According to MACE-MPA-0 (machine-learned potential), WSnS4 (Imma, no. 74) (remark: without LO-TO splitting) has a highest Γ-point phonon frequency of 311 cm-1.

At the rVV10 level, CoPbH3 (Cmcm, no. 63) (remark: without LO-TO splitting) shows a highest Γ-point phonon frequency of 2397 cm-1.

According to DFT (PBEsol), SrZrO3 (Pm-3m, no. 221) (at 20 GPa) (remark: doubtful; without LO-TO splitting) has a highest Γ-point phonon frequency of 716 cm-1.

According to MACE-MPA-0 (machine-learned potential), GeSiC2 (P3m1) (+1.2% biaxial strain in the (11-20) plane) (remark: without LO-TO splitting) has a highest Γ-point phonon frequency of 735 cm-1.

According to Buckingham (force field), anatase TiO2 (-2.25% uniaxial strain along [001]) (remark: without LO-TO splitting) has a highest Γ-point phonon frequency of 819 cm-1. Measurements on unstrained TiO2 (anatase, I41/amd) find a highest zone-centre phonon of 639 cm⁻¹ (powder, Raman).

According to PET-OMat-S+D3(BJ) (machine-learned potential), ordered W0.5Mo0.5S2 (P-6m2, no. 187) (+2% biaxial strain in the (0001) plane, other dimensions held) (remark: without LO-TO splitting) has a highest Γ-point phonon frequency of 454 cm-1.

At the r2SCAN meta-GGA level, B2 AuCd (Pm-3m, no. 221) (+2.4% biaxial strain in the (001) plane) (remark: without LO-TO splitting) shows a highest Γ-point phonon frequency of 115 cm-1.

At the DFT (PBEsol) level, AlYO3 (P3m1) (remark: without LO-TO splitting) shows a highest Γ-point phonon frequency of 730 cm-1.